Benchmark for C14H18N4O2S2Si (C2)

Volume. Calculations give 10.22 Å³/atom with r2SCAN+rVV10. Experiment gives 10.72 Å³/atom (173 K, diffraction).